How well do first-principles methods describe CsRe6S8Br3 (P21/c)?

Volume
- calculated, r2SCAN: 25.68 Å³/atom
- experiment: 24.45 Å³/atom (293 K, diffraction)